- trigonal Ga2BN2Sb in P3m1: rev-vdW-DF2 enthalpy of formation -0.06 eV/atom
- cubic intermetallic ThPtSn in F-43m: SCAN (remark: doubtful) harmonic mean of the directional hole effective masses 0.154 m₀
- hcp K in P63/mmc: PBE B0 4 GPa [lab value: K (cubic, Im-3m): bulk modulus = 3.33 GPa (298 K)]
- LaGa6 in Pm-3m: PBEsol enthalpy of formation 0.28 eV/atom
- tetragonal Cu2Co2AsSb in P4mm, -0.75% strain applied along the [110] axis: PBE mean density of states in a window of roughly ±0.2 eV centred on EF 0.768 states/eV per atom, spin polarisation near the Fermi level 16.09 %, highest spin magnetic moment among all atomic sites 0.204 μB, E(ε) − E(0) 0.404 meV/atom, axial stress under uniaxial loading (tensile positive) -0.945 GPa
- trigonal In3GaSe3S in P3m1: PBE+D3 computed VBM–CBM gap 0.39 eV
- cubic CsGeI3: HSE06@PBE computed direct band gap 1.196 eV [lab value: CsGeI3 (R3m): band gap = 1.51 eV (20 K, band-edge photoluminescence peak)]
- Rb2NaInF6 in Fm-3m: PET-OMat-S (machine-learned potential) V/N 17.3 Å3/atom
- W4S7Se in Pm, -1% uniaxial strain along [010]: PBE0@PBE computed direct band gap 2.533 eV
- ZnSe2 in P-3m1: LDA enthalpy of formation -0.15 eV/atom
- TiAs in F-43m: LDA mean density of states in a window of roughly ±0.2 eV centred on EF 1.005 states/eV per atom, average Fermi velocity 2.836 10⁵ m/s, structural energy difference relative to the P63/mmc form 791.0 meV/atom
- YLu2F9 in P-3m1, +2% uniaxial strain along [11-20]: PBEsol unit-cell parameter a 3.875 Å, c lattice constant 12.84 Å, calculated density 5.986 g/cc, average nearest-neighbor distance ⟨dNN⟩ 2.200 Å, d_min(Lu–first shell) 2.131 Å, distance from lutetium to the furthest atom in its first coordination sphere 2.311 Å
- hexagonal Li2CdSi (lithium cadmium silicide) in P-6m2: PBEsol computed VBM–CBM gap 0.00 eV
- tetragonal Ca2Mn2N (calcium manganese nitride) in P4/mmm, ε_biax = +1% in the (001) plane: HSE06 computed VBM–CBM gap 0.00 eV
- tetragonal VCr2O6 (vanadium chromium oxide) in P42/mnm: PBEsol total magnetic moment per atom 0.56 μ_B/atom
- trigonal LaYAl2O6 (lanthanum yttrium aluminum oxide) in P-3m1: PBE me* 0.40 m₀
- rhombohedral LiBiTe2 (lithium bismuth telluride) in R-3m: r²SCAN enthalpy of formation -0.60 eV/atom
- tetragonal Ca2TiGeN4 in I-4, ε_biax = -2% in the (001) plane: PET-OMat-S+D3(BJ) (machine-learned potential) E(ε) − E(0) 2.255 meV/atom, average of the two in-plane principal stresses (tension taken as positive) -1.450 GPa
- fluorite ThO2, ε_biax = +1% in the (001) plane: r²SCAN wavenumber of the lowest-lying optical phonon at the Brillouin zone centre (negative if imaginary) 257.3 cm-1, direction-averaged optical dielectric constant 4.503, long-wavelength index of refraction (isotropic average) 2.122, birefringence (ne − no) -0.017 [lab value: unstrained ThO2 (Fm-3m): electronic permittivity = 4.3 (square of refractive index above lattice frequencies), refractive index = 2.17 (at 589 nm)]
- Bi3SbTe6, sheet, -2.4% uniaxial strain along a shortest lattice vector: HSE06@PBE VBM depth below vacuum 5.42 eV
- cubic intermetallic NiZn in Pm-3m, same cell size and shape as AgZn: PBEsol computed VBM–CBM gap 0.00 eV
- monoclinic YInGaN3 (yttrium indium gallium nitride) in C2/m: PBE me* 0.11 m₀
- tetragonal Zn4HfSiO8 in I-4: PBE (remark: doubtful: it includes the strain energy of another functional's geometry) enthalpy of formation -2.01 eV/atom
- Co3Al in P-3m1, -2% uniaxial strain along [11-20]: MACE-MPA-0 (machine-learned potential) E(ε) − E(0) 3.296 meV/atom, axial stress under uniaxial loading (tensile positive) -4.640 GPa